Simulation summary

IrReTa (P6_3/mmc, #194)
functional: DFT-r2SCAN
volume: 15.5 Å³/atom

TiAlKO4 (P6_3, #173)
functional: DFT-r2SCAN
volume: 16.4 Å³/atom

Ba(OH)2·H2O (Cm, #8)
functional: r2SCAN+rVV10
volume: 10.3 Å³/atom

2H-PbI2
functional: DFT-r2SCAN
volume: 45.2 Å³/atom
expt.: volume 41.79 Å³/atom (diffraction)